Computed values

- CaCu5-type ThNi₅, (0001) biaxial strain, ε = -0.75%: LDA net moment 0.10 μB/atom
- tetragonal CoPtSi₄ (#123): PBEsol (remark: doubtful: it includes the strain energy of another functional's geometry) energy of formation -0.55 eV/atom
- beta-MnO₂, -1% strain applied along the [001] axis: PBEsol net moment 0.00 μB/atom
- cubic perovskite SrTiO₃, +1% strain applied along the [110] axis: LDA theoretical smallest direct gap 2.120 eV; vs expt.: unstrained SrTiO3 (cubic perovskite, Pm-3m): smallest direct gap 3.75 eV
- orthorhombic ordered TiSi₀.₅Ge₀.₅ (#47), (001) biaxial strain, ε = -1.5%: PBEsol longest distance from Si to its first shell of neighbours 2.894 Å, strain normal to the (001) plane 1.968 %
- trigonal Sc₂Ge₂Te₅ (#164): rev-vdW-DF2 theoretical band gap 0.63 eV
- monoclinic ordered Zr₀.₅Ti₀.₅O₂ (#7), (010) biaxial strain, ε = -3.6%: SCAN theoretical smallest direct gap 3.308 eV; vs expt.: unstrained Zr0.5Ti0.5O2 (alloy, Pbcn): band gap 3.65 eV (diffuse reflectance at room temperature)
- monoclinic Cd₃S₂Se (#10), (001) biaxial strain, ε = -1.6%: PBEsol volume 20.3 Å³/atom
- monoclinic YSc₃Al₂N₆ (#5): MACE-MPA-0 (machine-learned potential) volume 11.1 Å³/atom
- SrHfTe6, sheet, +1% biaxial strain in its plane: r2SCAN density of states within about 0.2 eV of the Fermi level 0.360 states/eV per atom
- rhombohedral PbSnTe₂ (#166): HSE06 theoretical band gap 0.61 eV
- tetragonal Bi₂YAlO₆ (#123): MACE-MPA-0 (machine-learned potential) (remark: without LO-TO splitting) top optical phonon 804 cm-1
- NaLiCo2O4 (Pmm2), -1.6% uniaxial strain along [001]: PET-OMAD-S (machine-learned potential) energy relative to the unstrained cell 0.437 meV/atom, uniaxial stress, positive in tension -0.871 GPa
- perovskite CsCdF₃: PBEsol theoretical smallest direct gap 4.367 eV
- Cu3AsS3 (R3c): vdW-DF-cx energy of formation -0.19 eV/atom; vs expt.: Cu3AsS3 (phase not stated): formation enthalpy -163.9 kJ/mol (298 K, EMF)
- orthorhombic YCuOS (#25), (001) biaxial strain, ε = +1.6%: PBEsol lowest optical phonon at the zone centre (negative if imaginary) 87.86 cm⁻¹
- MgCdS2 (R-3m), -2.4% uniaxial strain along [11-20]: PBE lattice constant a 3.792 Å, lattice constant c 18.73 Å, density 4.355 g/cm³, mean distance to the nearest neighbour 2.637 Å, shortest distance from Cd to its first shell of neighbours 2.718 Å, longest distance from Cd to its first shell of neighbours 2.747 Å
- orthorhombic SrPbZr₂O₆ (#25), at 2.5 GPa: PBEsol theoretical smallest direct gap 3.324 eV
- TaVO5 (P21/m), +3% biaxial strain in the (010) plane: r2SCAN volume 13.4 Å³/atom; vs expt.: unstrained TaVO5 (Pnma): volume 16.19 Å³/atom (diffraction)
- orthorhombic ZrNbGe₂ (#71): PBE energy of formation -0.42 eV/atom
- cubic MnCo₃ (#221): MEAM (force field) shear modulus (Hill average) 73.25 GPa, Young's modulus (Hill average) 194.7 GPa, elastic constant C11 260.2 GPa, elastic constant C12 154.9 GPa, elastic constant C44 91.41 GPa, Poisson's ratio (Hill average) 0.329
- monoclinic VPtS₄ (#10), at 1 GPa: LDA density of states within about 0.2 eV of the Fermi level 0.443 states/eV per atom, spin polarisation near the Fermi level 69.35 %, largest spin moment on one atom 0.942 μB
- trigonal ordered Mg₀.₅Zn₀.₅O (#156), under biaxial strain of +2% in the (0001) plane, other dimensions fixed: LDA hole mass (harmonic mean over directions) 0.908 m_e, energy relative to the unstrained cell 8.953 meV/atom, mean in-plane stress, positive in tension 6.329 GPa
- orthorhombic ZrWSi₂ (#47): PBEsol volume 15.8 Å³/atom
- GeSb₂Te₄, 2D sheet, under an in-plane biaxial strain of +1%: r2SCAN (remark: doubtful) electron affinity 4.31 eV
- Ga4P3As (I-42m): LDA hole mass (harmonic mean over directions) 0.171 m_e, shear modulus (Hill average) 53.73 GPa, Young's modulus (Hill average) 133.3 GPa, elastic constant C11 136.2 GPa, elastic constant C12 60.44 GPa
- B2 RuAl: PBEsol density 8.063 g/cm³, mean distance to the nearest neighbour 2.578 Å, lattice constant a 2.977 Å, mean distance from the Al site to its 12 nearest neighbours 2.711 Å; vs expt.: density 7.95 g/cm³ (B2), a = 2.992 Å (quoted from Fleischer et al.)
- FePtNi2 (Pmma), +3% biaxial strain in the (100) plane: PET-OMat-S (machine-learned potential) volume 12.9 Å³/atom
- rhombohedral BaZnF₄ (#166), at 5 GPa: PBE+D3(BJ) volume 14.5 Å³/atom; vs expt.: BaZnF4 (Cmc21) at ambient pressure: volume 14.93 Å³/atom (290 K, diffraction)
- LaTe₃, 2D sheet: PBE work function 5.07 eV
- trigonal CrMoN₂ (#164), ordered P-3m1 structure with 62% unlike-atom pairs: r2SCAN (remark: doubtful: it includes the strain energy of another functional's geometry) energy of formation -0.49 eV/atom
- romarchite (SnO), (001) biaxial strain, ε = +3.6%: PBE+D3(BJ) energy relative to the unstrained cell 21.40 meV/atom, mean in-plane stress, positive in tension 5.170 GPa